Simulation summary

Q: What does r²SCAN give for monoclinic La2YIn3Te6 [C2/m, monoclinic]?
A: The average volume per atom is 36.3 Å³ per atom.

Task: estimate the HSE06 result for tetragonal RuIrO4 [I4_1md, tetragonal].
Answer: average volume per atom 10.3 Å³ per atom

Q: What does r2SCAN+rVV10 give for orthorhombic LaCoC2 [Amm2, orthorhombic]?
A: The average volume per atom is 13.5 Å³ per atom.

Task: estimate the HSE06 result for monoclinic ordered InP0.8Sb0.2 [Cm, monoclinic].
Answer: average volume per atom 27.3 Å³ per atom

Q: What does PBEsol give for ZrN [P-62m]?
A: The average volume per atom is 12.9 Å³ per atom.
As measured, ZrN (Fm-3m) has a volume of 11.99 Å³/atom (diffraction).

Q: What does PET-OMat-S+D3(BJ) (machine-learned potential) give for TiSn4S9Se [Cm]?
A: The average volume per atom is 22.2 Å³ per atom.

Task: estimate the r²SCAN result for Hf3Pt [Pm-3n].
Answer: average volume per atom 19.3 Å³ per atom

Q: What does SevenNet-0 (machine-learned potential) give for tetragonal V12Zn3HgN2 [I4mm, tetragonal]?
A: The average volume per atom is 13.0 Å³ per atom.